First-principles data

Crystal	Symmetry	Method	Cell volume per atom [A^3/atom]	experimental value
BiScNbO6	P42nm	r²SCAN	12.9	-
BaCd2As2S6	Cmce	r2SCAN+rVV10	24.3	-
InCr5Se8	F-43m	r²SCAN	22.2	-
C4H10Cl2FeN2	C2/c	r2SCAN+rVV10	10.0	volume 10.31 Å³/atom (173 K, diffraction)